Calculated properties

Crystal, Symmetry, System, Theory, Remark, Result, experiment
InTaO2, "R-3m, #166", -, r²SCAN, -, volume 15 Å³ per atom, -
TiZn2Ge, P4/mmm, -, SCAN+rVV10, -, computed band gap 0.0 eV, -
magnesium silicide, "Fm-3m, #225", -, r2SCANh, -, computed smallest direct gap 2.908 eV, smallest direct gap = 2.17 eV
AgLiCl2, "P-4m2, #115", -, HSE, -, computed smallest direct gap 3.948 eV, -
Zn2CdMgS4, "P-42m, #111", under biaxial strain of +2% in the (001) plane, PET-OMAD-S (machine-learned potential), -, "energy relative to the unstrained cell 3.452 meV/atom; mean in-plane stress, positive in tension 1.280 GPa", -
HgBaSe2, "Amm2, #38", -, DFT-LDA, doubtful: it includes the strain energy of another functional's geometry, formation energy -1.2 eV per atom, -
B5N3PAs, "Imm2, #44", applied [001]–[100] shear of +1.5%, GW (G0W0 from HSE06), -, computed smallest direct gap 1.608 eV, -
Al2Mg2Te4Se, "P-3m1, #164", "ε_[1-100] = -0.5%, uniaxial", PET-OMAD-S+D3(BJ) (machine-learned potential), -, lowest optical phonon at the zone centre (negative if imaginary) 29.94 cm⁻¹, -
Al2TiLa5C2, "I4/mmm, #139", -, PET-MAD-S 1.6 (machine-learned potential), -, bulk modulus 65 GPa, -
MgLi4N2, "R-3m, #166", -, HSE, -, computed smallest direct gap 1.146 eV, -
Zn2Sn2As3Sb, C2, -0.8% biaxial strain in the (001) plane, r²SCAN, -, computed smallest direct gap 0.155 eV, -
rhodium aluminide, "P4/mmm, #123", -, r²SCAN, -, resistivity from phonons at 300 K (in the basal plane) 4.150 μΩ cm; resistivity from phonons at 300 K (along c) 4.141 μΩ cm; electron-phonon coupling constant λ 0.115; electrons' mean free path at 300 K 59.61 nm, -
Mg2La2Pd, I4/mmm, +3% biaxial strain in the (001) plane, HSE, -, computed band gap 0.0 eV, -
ScInB2N4, "I-42m, #121", -, TASK, -, computed band gap 3.0 eV, -
ReNb2ZrS8, "P3m1, #156", under biaxial strain of +1.6% in the (0001) plane, rVV10, -, strain normal to the (0001) plane -0.561 %, -
SrZnGa2O5, C2, -, DD-PBE0, -, computed band gap 4.3 eV, -
tungsten dioxide, "Fm-3m, #225", under 5 GPa, GGA-PBEsol, -, bulk modulus 350 GPa, -
Ni4Pt4FeMn, "P2/m, #10", -, OFR2, not the ground state, density of states within about 0.4 eV of the Fermi level 1.156 states/eV per atom; spin polarisation near the Fermi level -36.98 %; largest spin moment on one atom 3.490 μB, -
ZnMg3STe3, "R3m, #160", -, HSE, -, computed band gap 2.3 eV, -
NiAs-type IrSn, P63/mmc, +0.5% biaxial strain in the (11-20) plane, r²SCAN, -, volume 19 Å³ per atom, unstrained IrSn (P63/mmc): volume = 19.05 Å³/atom (diffraction)
PtHfS4, "P-3m1, #164", -, HSE06+D3, -, computed band gap 1.5 eV, -
Al3Cd5, "P4/mmm, #123", -, PET-OMat-S (machine-learned potential), -, elastic constant C11 52.02 GPa; elastic constant C12 52.64 GPa; elastic constant C13 45.92 GPa; elastic constant C33 47.87 GPa; elastic constant C44 -1.35 GPa, -
cadmium cyanamide, "I-42d, #122", -, GGA-PBEsol, -, elastic constant C33 151.2 GPa; elastic constant C44 13.63 GPa; Poisson's ratio (Hill average) 0.392; longitudinal speed of sound in a polycrystal 4.198 km/s; transverse speed of sound in a polycrystal 1.768 km/s; elastic Debye temperature 233.2 K, -
YSc2Ba, "P4/mmm, #123", -, HSE03, -, volume 35 Å³ per atom, -